RbCrCl3 in P3121, trigonal; PBE+U; maximum local magnetic moment 3.47 μB; spontaneous magnetization 0.35 T; energy change from FM to the most stable non-FM ordering 37 meV per magnetic atom
Li10CuO4(O2)2 in P-4, tetragonal; r²SCAN; maximum local magnetic moment 0.54 μB; spontaneous magnetization 0.00 T; energy change from FM to the most stable non-FM ordering -82 meV per magnetic atom
Rb2Ba2V3F12 in R-3m, rhombohedral; r2SCAN+U (remark: the magnetic order is undecided); maximum local magnetic moment 2.19 μB; spontaneous magnetization 0.00 T; energy change from FM to the most stable non-FM ordering -112 meV per magnetic atom
CrWF6 in P312, trigonal; r2SCAN+U; maximum local magnetic moment 2.37 μB; spontaneous magnetization 0.00 T; energy change from FM to the most stable non-FM ordering -12 meV per magnetic atom
TiVO4 in Pca21, orthorhombic; r2SCAN+U (remark: the magnetic order is undecided); maximum local magnetic moment 0.88 μB; spontaneous magnetization 0.21 T; energy change from FM to the most stable non-FM ordering 0.0 meV per magnetic atom
BiMnO(AsO4) in C2/c; r2SCAN+U; maximum local magnetic moment 4.00 μB; spontaneous magnetization 0.00 T; energy change from FM to the most stable non-FM ordering -29 meV per magnetic atom
K2CrCl4F2 in C2/m, monoclinic; r2SCAN+U (remark: the magnetic order is undecided); maximum local magnetic moment 1.69 μB; spontaneous magnetization 0.00 T; energy change from FM to the most stable non-FM ordering -1 meV per magnetic atom
CsNiO in Cmcm; r²SCAN; maximum local magnetic moment 0.72 μB; energy change from FM to the most stable non-FM ordering -12.4 meV per magnetic atom
KPbO2 in R-3m, rhombohedral; r2SCAN+rVV10 (remark: the magnetic order is undecided); maximum local magnetic moment 0.15 μB; spontaneous magnetization 0.07 T; Fermi-level spin polarization magnitude 40 %; energy change from FM to the most stable non-FM ordering 1 meV per magnetic atom
Fe3NiP4 in Pmc21, orthorhombic; r²SCAN; maximum local magnetic moment 1.03 μB; spontaneous magnetization 0.00 T; Fermi-level spin polarization magnitude 0.0 %
VRe2Mn in Fm-3m, cubic; r²SCAN; maximum local magnetic moment 2.82 μB; spontaneous magnetization 0.47 T; Fermi-level spin polarization magnitude 44 %; energy change from FM to the most stable non-FM ordering 35.2 meV per magnetic atom
LaFe2Sb2 in I4/mmm, tetragonal; r²SCAN; maximum local magnetic moment 2.91 μB; spontaneous magnetization 0.00 T; Fermi-level spin polarization magnitude 0.0 %; energy change from FM to the most stable non-FM ordering -17 meV per magnetic atom
CaFe4Al8 in I4/mmm, tetragonal; r²SCAN; maximum local magnetic moment 2.12 μB; spontaneous magnetization 0.48 T; Fermi-level spin polarization magnitude 34 %; energy change from FM to the most stable non-FM ordering 26 meV per magnetic atom; vs measured: ordered moment = 0.714 μB (for Fe, 4 K, neutron powder diffraction)
AgFeOBr2 in Pca21, orthorhombic; r2SCAN+U+rVV10; maximum local magnetic moment 3.72 μB; spontaneous magnetization 0.00 T; energy change from FM to the most stable non-FM ordering -176.2 meV per magnetic atom
FeMoO5 in P-1, triclinic; r2SCAN+U; maximum local magnetic moment 3.80 μB; spontaneous magnetization 0.13 T
BaMnF4 in Cmc21, orthorhombic; GGA-PBE; maximum local magnetic moment 4.11 μB; spontaneous magnetization 0.00 T; energy change from FM to the most stable non-FM ordering -38 meV per magnetic atom; vs measured: ordered moment = 4.8 μB (for Mn, neutron diffraction)
EuCO3 in P21/m, monoclinic; r2SCAN+rVV10 (remark: the magnetic order is undecided); maximum local magnetic moment 6.74 μB; spontaneous magnetization 1.27 T; energy change from FM to the most stable non-FM ordering 1 meV per magnetic atom
Rb3Fe2Cl8 in Amm2, orthorhombic; r2SCAN+U+rVV10 (remark: the magnetic order is undecided); maximum local magnetic moment 3.99 μB; spontaneous magnetization 0.03 T; energy change from FM to the most stable non-FM ordering -118.1 meV per magnetic atom
Cs5Co2O7 in Fmmm; r2SCAN+U; maximum local magnetic moment 2.84 μB; spontaneous magnetization 0.03 T; energy change from FM to the most stable non-FM ordering -300 meV per magnetic atom
WBrCl2 in C2/m, monoclinic; r2SCAN+U+rVV10; maximum local magnetic moment 1.90 μB; spontaneous magnetization 0.00 T; energy change from FM to the most stable non-FM ordering -28 meV per magnetic atom
Ti2Pd2Pb in P4/mbm, tetragonal; r²SCAN; maximum local magnetic moment 0.39 μB; spontaneous magnetization 0.00 T; Fermi-level spin polarization magnitude 0.0 %; energy change from FM to the most stable non-FM ordering -5 meV per magnetic atom
CuNiF6 in R32, rhombohedral; r2SCAN+U; maximum local magnetic moment 1.51 μB; spontaneous magnetization 0.13 T; energy change from FM to the most stable non-FM ordering -56 meV per magnetic atom
MoP2O7 in Pa-3, cubic; r2SCAN+U (remark: the magnetic order is undecided); maximum local magnetic moment 1.14 μB
Mn4Co11Ge5 in R-3m, rhombohedral; r²SCAN; maximum local magnetic moment 3.29 μB; spontaneous magnetization 1.31 T; Fermi-level spin polarization magnitude 26 %; energy change from FM to the most stable non-FM ordering 27 meV per magnetic atom